Calculated properties

Within HSEsol, Co3Pt3Cu [Cm, no. 8] (remark: doubtful: the run may have ended in a false, metastable or unconverged electronic or spin state) is found to have a density of states within about 0.2 eV of the Fermi level of 0.315 states/eV per atom, a spin polarisation near the Fermi level of -22.12 % and a largest spin moment on one atom of 2.272 μB.
rock-salt YN [Fm-3m] (-0.75% uniaxial strain along [001]) was studied in HSE06, where its computed smallest direct gap equals 1.506 eV, its energy relative to the unstrained cell equals 0.778 meV/atom and its uniaxial stress, positive in tension equals -2.331 GPa. In the lab, unstrained YN (Fm-3m) shows a smallest direct gap of 1.45 eV (powder, optical absorption edge).
Within HSE06+D3(BJ), C6Al2Cl10N2S4 [P-1, no. 2] (under 2 GPa) (remark: doubtful) is found to have a hole mass (harmonic mean over directions) of 4.072 m_e.
Within r2SCAN+rVV10, Rh2Sn3Pb [Fmm2, no. 42] is found to have a density of states within about 0.2 eV of the Fermi level of 0.388 states/eV per atom.
Within MACE-MPA-0 (machine-learned potential), RhZn7 [Fm-3m, no. 225] (lattice fixed to that of RhPd7) is found to have a shear modulus (Hill average) of 25.60 GPa, a Young's modulus (Hill average) of 68.18 GPa, an elastic constant C11 of 94.01 GPa, an elastic constant C12 of 54.07 GPa, an elastic constant C44 of 30.23 GPa and a Poisson's ratio (Hill average) of 0.331.
VRhCoPd [Pmmm, no. 47] was studied in PBEsol (remark: doubtful), where its density of states within about 0.2 eV of the Fermi level equals 0.683 states/eV per atom, its mean Fermi velocity equals 2.919 10⁵ m/s, its spin polarisation near the Fermi level equals -55.26 %, its largest spin moment on one atom equals 1.085 μB, its magnetocrystalline anisotropy (positive for an easy axis) equals 0.023 meV/atom and its magnetocrystalline anisotropy per volume (positive for an easy axis) equals 0.286 MJ/m³.
FeNi9Zn2 [P4/mmm, no. 123] (-3% isotropic strain within the (001) plane) was studied in GAM, where its magnetic moment equals 0.60 μB/atom.
AgSnBi [P-43m, no. 215] was studied in r2SCAN, where its volume equals 27.4 Å³/atom.
Within HSE06, layered perovskite Sr2Nb2O7 [Cmc21, no. 36] (-4.5% isotropic strain within the (001) plane) is found to have a computed smallest direct gap of 4.850 eV. In the lab, unstrained Sr2Nb2O7 (layered perovskite, Cmc21) shows a band gap of 3.9 eV.
21R-SiC [R3m, no. 160] (uniaxially strained by -3% along [1-100], zero transverse strain) was studied in PBEsol, where its computed band gap equals 1.36 eV. Experimentally, unstrained SiC (21R, R3m) has a band gap of 2.86 eV (4.2 K, indirect, exciton gap (exciton binding energy not added)).
FeB-type MnB [Pnma, no. 62] (spin-parallel state) was studied in LDA, where its magnetic moment equals 0.83 μB/atom. When MnB (Pnma) is measured, the saturation moment per atom is 0.96 μB.
Ge7Si6C [R3m, no. 160] was studied in r2SCAN, where its density of states within about 0.4 eV of the Fermi level equals 0.057 states/eV per atom.
Within r2SCAN, ordered In0.6Al0.4P0.8Sb0.2 [R3m, no. 160] is found to have a computed band gap of 0.77 eV.
BaSrLa2CoTe2O12 [R3, no. 146] was studied in r2SCAN, where its computed band gap equals 1.65 eV.
WTe2 [P-6m2, no. 187] (-1.5% isotropic strain within the (0001) plane) was studied in rev-vdW-DF2, where its electron effective mass equals 0.42 m_e.
Fe3Si2 [R-3m, no. 166] (-2.25% isotropic strain within the (0001) plane) was studied in OFR2, where its density of states within about 0.2 eV of the Fermi level equals 0.530 states/eV per atom, its spin polarisation near the Fermi level equals -69.64 %, its largest spin moment on one atom equals 1.693 μB, its energy relative to the unstrained cell equals 20.80 meV/atom and its mean in-plane stress, positive in tension equals -12.42 GPa.